{"compound": "rhombohedral LuCoH6", "space_group": "#166", "system": "ε_biax = +0.75% in the (0001) plane", "method": "DFT (PBEsol)", "minimum optical phonon frequency ω_min at the Γ point (imaginary modes negative) [cm⁻¹]": 66.03, "relative permittivity εr (electronic contribution, averaged over directions)": 9.523, "n_avg (long-wavelength limit, mean over directions)": 3.086, "extraordinary minus ordinary refractive index": 0.156}
{"compound": "orthorhombic Ge2N2O", "space_group": "#36", "system": "uniaxially strained by -1% along [010]", "experimental value": "unstrained Ge2N2O (Cmc21): volume = 13.68 Å³/atom (diffraction)", "method": "BEEF-vdW", "volume per atom [A^3/atom]": 14}
{"compound": "tetragonal YNi2GeP", "space_group": "#107", "method": "AM05", "E_f [eV/atom]": -1.0}
{"compound": "LiBiS", "space_group": "P21/m", "method": "rVV10", "E_f [eV/atom]": -0.8}
{"compound": "monoclinic Zr2TaCN", "space_group": "#5", "system": "keeping the Zr2VCN lattice", "method": "DFT (PBEsol)", "electron-phonon coupling strength λ": 0.289, "electronic mean free path ℓ at 300 K [nm]": 7.782}
{"compound": "monoclinic InGaAl4P2As4", "space_group": "#8", "method": "DFT (PBEsol)", "minimum optical phonon frequency ω_min at the Γ point (imaginary modes negative) [cm⁻¹]": 63.22, "relative permittivity εr (electronic contribution, averaged over directions)": 10.14, "n_avg (long-wavelength limit, mean over directions)": 3.184}
{"compound": "trigonal CrTiSi3C5", "space_group": "#156", "system": "ε_biax = +1% in the (0001) plane", "method": "DFT (PBEsol)", "minimum optical phonon frequency ω_min at the Γ point (imaginary modes negative) [cm⁻¹]": 86.53}
{"compound": "TiRhCuSi2", "space_group": "I-4m2", "system": "on the lattice of ZrRhCuSi2", "method": "HSE06 hybrid DFT", "theoretical bandgap [eV]": 0.0}
{"compound": "MgGe2Zn2O5", "space_group": "R3m", "method": "DFT-LDA", "theoretical minimum vertical band gap [eV]": 0.435}
{"compound": "monoclinic Mg4InGaSb2N8", "space_group": "#6", "method": "DFT (PBEsol)", "electron band mass [m₀]": 0.15}
{"compound": "ErPdSb", "space_group": "F-43m", "experimental value": "band gap = 0.28 eV (polycrystal, Arrhenius slope of high-temperature resistivity)", "method": "LDA+U", "theoretical bandgap [eV]": 0.0}
{"compound": "rhombohedral ZrTaFeAl3", "space_group": "#160", "method": "AM05", "volume per atom [A^3/atom]": 15}